According to LDA, CdGeO4Rb2 (I-4) has a mean electron mass of 0.35 m_e.

When unstrained Al2Ru (Fddd) is measured, the band gap is 0.3 eV (polycrystal, 95% dense, Arrhenius fit of resistivity above 500 K). According to revTPSS, Al2Ru (I4/mmm) (+1% uniaxial strain along [001]) has a calculated band gap of 0.00 eV.